Computed values

Ba2AgAuO4 (space group C2/m) by PBE0+SOC => calculated minimum direct band gap 3.006 eV
tetragonal Zn3CaO4 (space group P-4m2) by HSE06 hybrid DFT => calculated minimum direct band gap 2.768 eV
rhombohedral MoLa6O12 (space group R-3), (10-10) in-plane biaxial strain of +0.75% by DFT-LDA => calculated minimum direct band gap 2.492 eV
orthorhombic PbHf2GeO8 (space group Cmm2), lattice parameters set to Hf2SnGeO8 values by r2SCAN meta-GGA => calculated minimum direct band gap 2.229 eV
orthorhombic AlAuS2 (space group Pccm) by r²SCAN+rVV10 => calculated minimum direct band gap 2.047 eV
orthorhombic AlB2N3 (space group Cmc21), at a pressure of 8 GPa by HSE06 hybrid DFT => calculated minimum direct band gap 6.083 eV
Ba4SSe3 (space group P4/mmm), on the lattice of Sr4SSe3 by DFT-LDA => calculated minimum direct band gap 1.414 eV
hexagonal CuCNS (space group P63mc), (10-10) in-plane biaxial strain of +1% by HSE06 hybrid DFT => calculated minimum direct band gap 3.685 eV; vs expt.: CuCNS (rhombohedral beta-CuCNS, R3m): smallest direct gap = 3.84 eV (film, UV-vis absorption)